DFT results

formula & symmetry & method & average volume per atom [Å³ per atom] & measured \\
\hline
γ-Ca$_{3}$P$_{2}$O$_{8}$ & - & revTPSS & 11.5 & volume 11.42 Å³/atom (diffraction) \\
Hf4ZrC2N3 & Imm2 & PBE & 12.2 & - \\
FeCoB & Fmmm & PBE & 8.8 & - \\
ordered Sc$_{0.5}$Al$_{0.5}$N & R3m & PET-OMAD-S (machine-learned potential) & 12.3 & - \\
ordered Hf$_{0.5}$Zr$_{0.5}$Cl$_{4}$ & P2 & MACE-MPA-0+D3(BJ) (machine-learned potential) & 28.1 & - \\
antimony selenide & Pnma & PBE+D3(BJ) & 26.4 & volume 26.92 Å³/atom (diffraction) \\
In2NP & P3m1 & PBEsol & 20.1 & - \\
TiSi$_{3}$C$_{4}$ & P3m1 & r2SCAN & 11.0 & - \\
Al$_{3}$VO$_{6}$ & R$\bar{3}$ & PBEsol & 8.9 & - \\
MnP & Pnma & PBEsol & 11.1 & volume 12.34 Å³/atom (diffraction) \\
ordered Hf$_{0.5}$Zr$_{0.5}$NCl & C2/m & PET-OMat-S+D3(BJ) (machine-learned potential) & 17.0 & - \\
rock-salt gallium nitride & Fm$\bar{3}$m & PET-OMat-S (machine-learned potential) & 9.8 & GaN (P63mc): volume 11.52 Å³/atom (diffraction) \\